Rb2KYF6 (space group P21/c) | r²SCAN | static permittivity: 7.6
Ag2CdSiTe3Se (space group Cm) | r2SCAN and r2SCAN+rVV10 | static permittivity: 11.4
orthorhombic InAlS3 (space group No. 36) | r2SCAN and r2SCAN+rVV10 | static permittivity: 11.3
orthorhombic Ag2PdCl4 (space group No. 64) | r²SCAN | static permittivity: 10.6
orthorhombic Cs3Fe2S4 (space group No. 62) | r2SCAN+rVV10 and HSE06 | static permittivity: 9.1
Ba2SnF8 (space group C2/m) | r²SCAN | static permittivity: 6.5
rhombohedral MgNiO3 (space group No. 148) | r2SCAN+U | static permittivity: 11.0
PbFCl-type GdOCl | r2SCAN and HSE06 | static permittivity: 15.5; vs measured: GdOCl (P4/nmm): static permittivity = 15.3 (nanostructure, along c, gate-dielectric value)
monoclinic CrP2O6 (space group No. 15) | r2SCAN+U and HSE06 | static permittivity: 6.0
triclinic CrSiF6 (space group No. 2) | r2SCAN+U and HSE06 | static permittivity: 4.9
rhombohedral LaBiO3 (space group No. 148) | r²SCAN | static permittivity: 26.1
cubic Mg4P6N12Se (space group No. 217) | r²SCAN | static permittivity: 7.5
tetragonal K2VO(P2O7) (space group No. 100) | r2SCAN+U and HSE06 | static permittivity: 6.1
tetragonal Cs2KNiF6 (space group No. 139) | r2SCAN+U and HSE06 | static permittivity: 6.1
Ba6HfO8 (space group Fm-3m) | r²SCAN | static permittivity: 23.3
half-Heusler ScPdBi | r²SCAN | static permittivity: 25.4